Calculated properties

triclinic silica (SiO2) in P1 by DFT-HSE06 => computed smallest valence-to-conduction band gap at the same k-point 7.570 eV [expt.: SiO2 (P42/mnm): optical gap = 8.75 eV (single crystal, 290 K, optical absorption threshold)]
rhombohedral titanium vanadium chromium carbide (TiV2CrC4) in R3m, using the ZrV2CrC4 cell parameters by DFT-PBEsol => magnetic moment 0.17 μB per atom
trigonal HfPt2S2Se4 in P3m1 by vdW-DF2 => formation energy -0.76 eV per atom
tetragonal Ni-Cu-Sn compound Ni2CuSn in P4/mmm, using the Pd2CuSn cell parameters by PET-OMat-S (machine-learned potential) => elastic tensor component C44 29.35 GPa, polycrystalline Poisson's ratio ν (Hill average) 0.269, polycrystalline longitudinal sound velocity 3.433 km/s, speed of sound (shear waves, polycrystal) 1.930 km/s, Debye characteristic temperature from elastic data 254.9 K
monoclinic Hf2ReS3Se3 in Cm by SOGGA (remark: doubtful: it includes the strain energy of another functional's geometry) => formation energy -0.98 eV per atom
C5H8F4N2O in C2/c, at 2 GPa by PET-OMat-S+D3(BJ) (machine-learned potential) => lowest q = 0 optical phonon frequency ν_opt (minus sign if imaginary) 55.58 cm-1
trigonal TaWSSe3 in P-3m1 by r2SCAN+D3(BJ)-ATM+SOC => computed E_gap 0.00 eV
NiFe in P42/mmc, started as P42/mmc by DFT-r2SCAN => cell length a 3.530 angstrom, cell parameter along the c axis 7.181 angstrom, theoretical density 8.505 g/cm³, mean NN distance 2.496 angstrom, minimum pair distance r_min around Ni sites 2.496 angstrom [expt.: NiFe (tetrataenite, P4/mmm): density = 8.28 g/cm³]